Al₅P₂As₂Sb (Imm2) | DFT-HSE06 | calculated minimum vertical band gap 1.726 eV
Rb₂PdH₆ (Fm-3m), -1.6% axial strain in the [110] direction | DFT-HSE06 | calculated minimum vertical band gap 4.460 eV
cubic GaN | DFT-HSE06 | calculated minimum vertical band gap 3.003 eV; vs observed: band gap 3.27 eV (zincblende, direct)
Ba₄CaTe₅ (R-3m) | r²SCAN+SOC | calculated minimum vertical band gap 2.145 eV
K₂Na₂PbO₄ (C2/m) | GW (G0W0@r²SCAN) | calculated minimum vertical band gap 2.290 eV
Al₂AsPSe₈ (P1), at the lattice parameters of Sc₂AsPSe₈ | HSE06+D3(BJ) | calculated minimum vertical band gap 1.747 eV
Tl₂SrPb₂Se₄ (C2/m) | DFT-PBEsol | calculated minimum vertical band gap 0.872 eV
MgAg₂SiS₄ (P-42m) | DFT (LDA) | calculated minimum vertical band gap 1.492 eV
Al₄CO₄ (Cmc2₁), uniaxial [001] strain of +2.25%, laterally clamped | DD-RSH-CAM | calculated minimum vertical band gap 6.612 eV
Ta₂O₅ (Cmmm), under an applied pressure of 1.5 GPa | B3PW91 | calculated minimum vertical band gap 4.468 eV; vs observed: Ta2O5 (Amm2) at ambient pressure: band gap 4.0 eV (powder, diffuse reflectance)
Sb₂Se₂Te (R-3m), applied [11-20]–[0001] shear of +4.5% | HSE06+D3 | calculated minimum vertical band gap 0.829 eV | elastic strain energy 2.138 meV per atom | tangential stress 0.568 GPa
ilmenite-type CaSnO₃, -3% axial strain in the [11-20] direction | DFT-HSE06 | calculated minimum vertical band gap 5.153 eV | elastic strain energy 6.499 meV per atom | σ_uniaxial (tensile > 0) -5.011 GPa
BiSb₃S₆ (Cm), under an applied pressure of 1.5 GPa | HSE06+D3(BJ) | calculated minimum vertical band gap 0.861 eV
Na₂Bi₂O₂SSe (P4mm), +0.75% axial strain in the [001] direction | DFT (LDA) | calculated minimum vertical band gap 1.321 eV
SbSe2S3F (P1), on the lattice of AsSe2S3F | HSE06+D3(BJ) (remark: doubtful: it relaxed to a cell whose proportions differ from the given one's by over 8%) | calculated minimum vertical band gap 1.531 eV
Ga₃BP₄ (R3m), under an applied pressure of 10 GPa | DFT-HSE06 | calculated minimum vertical band gap 1.757 eV
NaC2S2 (C2/m) | DFT (LDA) | calculated minimum vertical band gap 1.000 eV
TiPtS3Se (P3m1), -1.6% biaxial strain in the (0001) plane | HISS+SOC | calculated minimum vertical band gap 1.207 eV
I2Br (C2), +3% uniaxial strain along [010] | HSE06+D3 (remark: doubtful: it relaxed to a cell whose proportions differ from the given one's by over 8%) | calculated minimum vertical band gap 2.588 eV | elastic strain energy 0.075 meV per atom | σ_uniaxial (tensile > 0) 0.080 GPa
Sc₂InSbTe₆ (Cm) | HSE06+D3(BJ) | calculated minimum vertical band gap 1.358 eV | mh* (harmonic average over directions) 0.322 mₑ
Sr₄Zr₃PbO₁₂ (Im-3m), at the lattice parameters of Ba₄Zr₃PbO₁₂ | DFT-r2SCAN | calculated minimum vertical band gap 2.827 eV
orthorhombic AgAlO₂ | DD-RSH-CAM | calculated minimum vertical band gap 4.285 eV
AuNCO (Cmcm) | evGW0@r²SCAN | calculated minimum vertical band gap 2.600 eV
K₂BaMo₂O₈ (R-3m), -2% axial strain in the [1-100] direction | DFT-HSE06 | calculated minimum vertical band gap 6.128 eV